{"formula": "UNi", "sg": "Fd-3m, No. 227", "xc": "the learned potential PET-OMATPES, at its own relaxed structure and not DFT's", "V (MLIP-relaxed) [A^3/atom]": 15.50, "ΔE_f (MLIP-only relaxation) [eV atom⁻¹]": -0.204, "energy above the convex hull after relaxation with a machine-learned potential alone [meV/atom]": -24}
{"formula": "Li2BaGeS4", "sg": "I-42m, No. 121", "xc": "HSEsol", "net spin moment [μ_B/atom]": 0.00}
{"formula": "Cs2RbAuGe4", "sg": "Pmmn, No. 59", "xc": "r2SCAN with spin-orbit coupling", "r2SCAN spin splitting at the valence band maximum [meV]": 0.000, "Rashba parameter at the VBM (r2SCAN) [eV Å]": 0.00, "CBM spin splitting (r2SCAN) [meV]": 0.000, "CBM Rashba splitting parameter calculated with r²SCAN [eV Å]": 0.00, "valence-band-edge valley splitting calculated with r²SCAN [meV]": 0.000}
{"formula": "MgAl2H8", "sg": "P2", "case": "no spin", "xc": "vdW-DF-cx", "V/N [A^3/atom]": 9.2}
{"formula": "CaCdZn", "sg": "P-6m2, No. 187", "xc": "r2SCAN meta-GGA", "heat of formation [eV atom⁻¹]": -0.31}
{"formula": "Mg5Hg3", "sg": "P63/mcm, No. 193", "xc": "DFT (PBE)", "V/N [A^3/atom]": 22.3, "expt.": "volume 21.90 Å³/atom (diffraction)"}
{"formula": "HBO", "sg": "Pca21, No. 29", "xc": "r2SCAN meta-GGA", "net spin moment [μ_B/atom]": 0.00}
{"formula": "Lu2MnSe4", "sg": "Fd-3m", "xc": "DFT (PBE)", "calculated bandgap [eV]": 1.19}